First-principles data

## Mo3Se2Te6W (space group P3m1, No. 156)
r2SCAN+rVV10 results
nearest neighbours (Mo–Se): 2.57 Å
nearest neighbours (Mo–Te): 2.71 Å
nearest neighbours (W–Te): 2.71 Å

## B4Mn2Ti (space group Immm, No. 71)
r2SCAN results
unscreened plasma energy of free electrons: 3.88 eV
least unscreened plasma energy over polarisations: 3.35 eV
lowest plasmon: 23.64 eV
sunlight absorbed by an opaque piece: 45 %
daylight through a 10 nm film: 22 %
width of hyperbolic range: 0.00 eV

## AlCsP2S7 (space group C2, No. 5)
HSE06 results
calculated band gap: 3.69 eV

## LuMn2 (space group Cmcm)
r2SCAN results
electrons per atom (filled shells, Lu 5d): 2.5
band centre from the Fermi level (filled shells, Lu 5d): -1.82 eV
electrons per atom (filled shells, Lu 4f): 14
band centre from the Fermi level (filled shells, Lu 4f): -4.61 eV
electrons per atom (filled shells, Mn 3d): 5.6
band centre from the Fermi level (filled shells, Mn 3d): -2.98 eV

## Cl2HgITl (space group P2_1/m, No. 11)
HSE06 results
calculated least direct gap: 3.56 eV
calculated band gap with spin-orbit coupling: 3.22 eV
calculated least direct gap with spin-orbit coupling: 3.35 eV

## NiPt (space group Pmmn, No. 59)
r2SCAN results
plasma frequency: 6.55 eV
rms Fermi velocity: 4.44 ×10⁵ m/s
resistivity times mean free path: 6.39 ×10⁻¹⁶ Ω m²
lowest plasma frequency: 6.26 eV
highest plasma frequency: 6.91 eV
resistivity times mean free path along best axis: 6.06 ×10⁻¹⁶ Ω m²

## Os3Pu5 (space group I4/mcm, No. 140), Mössbauer signal from 189Os nuclei
r2SCAN results
mean isomer shift against a source of ¹⁸⁹Ir: -2.26 mm/s

## Cr4Mn3 (space group I4/mmm, No. 139)
r2SCAN results
resistivity times mean free path along worst axis: 18.5 ×10⁻¹⁶ Ω m²

## Ba2In3Pt (space group Cm, No. 8)
r2SCAN results
unscreened plasma energy of free electrons: 2.52 eV
least unscreened plasma energy over polarisations: 1.62 eV
lowest plasmon: 10.17 eV
plasmonic quality −ε1/ε2 at 633 nm: 0.07
sunlight absorbed by an opaque piece: 44 %
daylight through a 10 nm film: 33 %

## C7H10O4S2 (space group Cc)
r2SCAN+rVV10 results
volume: 10.0 Å³/atom
experiment: volume = 10.67 Å³/atom (298 K, diffraction)

## Ag2K2Te3 (space group Cmcm, No. 63)
r2SCAN+rVV10 results
reflectance (450 nm): 24 %
reflectance (550 nm): 25 %
reflectance (633 nm): 23 %
reflectance (650 nm): 23 %

## MgTi3O6 (space group R-3)
r2SCAN+U results
formation energy: -3.12 eV/atom

## InIr2Mg (space group Fm-3m, No. 225)
r2SCAN results
states at Fermi level with spin-orbit coupling: 0.29 per eV per atom

## AuCaZn3 (space group I4mm, No. 107)
r2SCAN results
remark: metallic, and in good metals electrons carry most of the heat
electronic thermal conductivity by Wiedemann Franz at 300 K (PBEsol): 51 W/(m K)
bulk over shear modulus: 3.86
longitudinal sound speed: 3.55 km/s
transverse sound speed: 1.56 km/s
mean sound speed: 1.76 km/s
Debye temperature: 196 K
minimum lattice thermal conductivity: 0.52 W/(m K)

## Zr4PtCu (space group I422)
r2SCAN results
states at Fermi level with spin-orbit coupling: 0.97 per eV per atom
cohesive energy with spin-orbit coupling: 5.71 eV/atom

## AlRhRuTa (space group F-43m, No. 216)
r2SCAN results
plasma frequency: 3.52 eV
rms Fermi velocity: 3.43 ×10⁵ m/s
resistivity times mean free path: 14.3 ×10⁻¹⁶ Ω m²
spin polarisation of current: 40 %

## BiInPt6 (space group P4/mmm, No. 123)
r2SCAN results
volume: 16.9 Å³/atom

## Ir6MnNi (space group P4/mmm, No. 123)
r2SCAN results
resistivity times mean free path along worst axis: 7.53 ×10⁻¹⁶ Ω m²
spin polarisation of current: 15 %

## MoPt2Rh2 (space group C2/m, No. 12)
r2SCAN results
formation energy: -0.22 eV/atom

## Pt2AuZn2 (space group P4/mbm)
r2SCAN results
calculated band gap with spin-orbit coupling: 0.00 eV

## Br3RbTl2 (space group Immm, No. 71)
r2SCAN+rVV10 shifted to the HSE06 gap results
onset of direct absorption at 1 per μm: 3.72 eV
calculated onset above band gap: 0.06 eV
onset of direct absorption at 10 per μm: 4.16 eV
direct absorption at 589 nm: 0.00 per μm
efficiency of an ideal solar cell 0.5 μm thick by direct absorption: 0.5 %

## AgBr4K (space group C2/c, No. 15)
r2SCAN+rVV10 results
electron density of states mass: 4.9 m_e
effective density of conduction states at 300 K: 2.7e+20 per cm³
distance to the next conduction band: 0.00 eV
hole mass: 2.5 m_e
hole density of states mass: 7.2 m_e
effective density of valence states at 300 K: 4.8e+20 per cm³

## CuLa4O10PtRa2 (space group Cmmm, No. 65)
r2SCAN shifted to the HSE06 gap results
onset of direct absorption at 1 per μm: 3.30 eV
calculated onset above band gap: 0.02 eV
onset of direct absorption at 10 per μm: 5.01 eV
direct absorption at 589 nm: 0.00 per μm
efficiency of an ideal solar cell 0.5 μm thick by direct absorption: 1.9 %

## KGe2Te4 (space group Cm)
r2SCAN+rVV10 results
volume: 35.7 Å³/atom